DFT results

Task: estimate the CHGNet 0.3.0 (machine-learned potential) result for defect chalcopyrite CdGa2Te4 (+3.6% (001) biaxial strain).
Answer: volume 34.6 Å³/atom
Measurements on unstrained CdGa2Te4 (I-4) find a volume of 31.32 Å³/atom (diffraction).

Q: What does HSE06 give for cubic perovskite KNiF3 (Pm-3m)?
A: The calculated band gap is 6.24 eV.
When it is measured, the band gap is 6.2 eV (cubic perovskite, approximate value).

Task: estimate the PBE result for hexagonal WSi2 (P6222, no. 180) (+0.8% (0001) biaxial strain).
Answer: E_strain 2.063 meV atom⁻¹ and average of the two in-plane principal stresses (tension taken as positive) 3.057 GPa

Q: What does HSE06@PBE give for ordered ZrGe0.5Si0.5O4 (I-4, no. 82) (uniaxial strain ε = -0.8% along [100])?
A: The calculated lowest direct band-gap energy E_dir is 6.241 eV.